DFT results

* FrNa2SbS4 in I-42m, Sn substituting for Sb, 1 in 4: r2SCAN lattice parameter a 7.352 angstrom, c 9.169 angstrom, ⟨d_NN⟩ (dopant site, 4-fold coordination) 2.394 angstrom, change in average atomic volume 0.304 %
* K₂O₆SnTa in Fm3̄m, neutral Sn self-interstitial (Snᵢ), 30-atom cell: PBEsol mean density of states in a window of roughly ±0.4 eV centred on E_F 0.088 states/eV per atom
* FeIr₂Pd in R3̄m, (112̄0)-oriented surface, 8.1 Å film: r2SCAN mean density of states in a window of roughly ±0.2 eV centred on E_F 1.065 states/eV per atom, spin polarization P close to the Fermi level 1.94 %, maximum site-projected spin moment 3.220 μ_B
* CeGe₂Ni₂ in I4/mmm, (100)-oriented surface, 4.1 Å film: PBEsol magnetization M 0.14 μB/atom
* SrCeI4 in C2/c: PBEsol mean density of states in a window of roughly ±0.4 eV centred on E_F 1.224 states/eV per atom, spin polarization P close to the Fermi level 83.77 %, maximum site-projected spin moment 1.210 μ_B
* Ge₆Mn₆Zr in P6/mmm: PBEsol mean density of states in a window of roughly ±0.4 eV centred on E_F 0.592 states/eV per atom, spin polarization P close to the Fermi level 6.40 %, maximum site-projected spin moment 1.997 μ_B; vs observed: ordered moment = 2.06 μB (for Mn, 300 K, neutron powder diffraction)
* Na2HOBr in P21/m: GW (G₀W₀@HSE06) computed widest band gap in the vicinity of the Fermi level 6.701 eV, computed E_gap (HOMO-LUMO) 6.701 eV
* Mn2Ge, (10-10) film, about 14 Å thick: LDA mean density of states in a window of roughly ±0.2 eV centred on E_F 1.132 states/eV per atom, spin polarization P close to the Fermi level -7.59 %, maximum site-projected spin moment 3.201 μ_B
* α-lithium magnesium nitride in F4̄3m, Pb-for-Li substitution (PbLi), 1 in 16: PBEsol (remark: doubtful: the moment doesn't fit the electron count, so bands are partly filled on this k-mesh) net μ_spin per cell 0.778 μ_B, maximum site-projected spin moment 0.038 μ_B
* NiSiTa in R3̄m, Al-for-Si substitution (AlSi), 1 in 8: HSE06 (remark: doubtful: it includes the strain energy of another functional's geometry) substitution energy E_sub 0.21 eV
* ScAgGa in P63/mmc: PBEsol bulk elastic modulus 94 GPa
* NiTi in I4/mmm: SevenNet-l3i5 (machine-learned potential) atomic volume 13.6 Å3/atom; vs observed: NiTi (P21/m): volume = 13.69 Å³/atom (diffraction)
* Ti4Mo2Si5 in C2/c, Sb substituting for Si (next to 4 Mo, 3 Si and 3 Ti), 1 in 20: HSE06 mean density of states in a window of roughly ±0.4 eV centred on E_F 0.322 states/eV per atom
* SrYAgSe3 in Cmcm, Br substituting for Se (5-fold site), 1 in 18: r2SCAN substitution energy E_sub 0.88 eV
* monoclinic NaSbS2 in C2/c, (001) surface, 8.5 Å film: HSEsol ionization potential 5.12 eV
* MgNa₂Se₄Zr in P2/m, neutral Se-site vacancy (VSe) (next to 2 Mg, 3 Na and 1 Zr), 32-atom cell: vdW-DF-C09 net μ_spin per cell 0.003 μ_B, maximum site-projected spin moment 0.001 μ_B
* RuIr7 in Fm-3m, Pt substituting for Ir (next to 12 Ir), 1 in 28: PET-OMat-S (machine-learned potential) substitution energy E_sub 0.21 eV
* C₃Ge₂Si₃ in C2: PBEsol atomic volume 13.2 Å3/atom
* Ca₂IrLa in Pnma, (010)-oriented surface, 9.6 Å film: SCAN+rVV10 (remark: doubtful: it includes the strain energy of another functional's geometry) specific surface energy 0.66 J/m2
* Al₄BaO₈Sr in P1: SevenNet-0+D3(BJ) (machine-learned potential) elastic Debye temperature θ_D 443.6 K
* Ba₁₀Bi₄O₃ in I4/mmm, Si-for-Bi substitution (SiBi) (9-fold site), 1 in 8: r2SCAN substitution energy E_sub 1.53 eV
* C₂GeSi₃ in Cm: r2SCAN lattice parameter a 11.31 angstrom, b-axis length 3.270 angstrom, c 4.903 angstrom, mass density 3.665 g cm⁻³, mean nearest-neighbor separation 1.839 angstrom, cell angle beta (conventional cell) 115.3 degrees
* HfI4 in P-1: MS0 computed widest band gap in the vicinity of the Fermi level 2.382 eV, computed E_gap (HOMO-LUMO) 2.382 eV
* Al₃Ga₂N₅ in Imm2, Cd-for-Al substitution (CdAl) (site 2 of 2), 1 in 15: r2SCAN+rVV10 net μ_spin per cell 1 μ_B, maximum site-projected spin moment 0.148 μ_B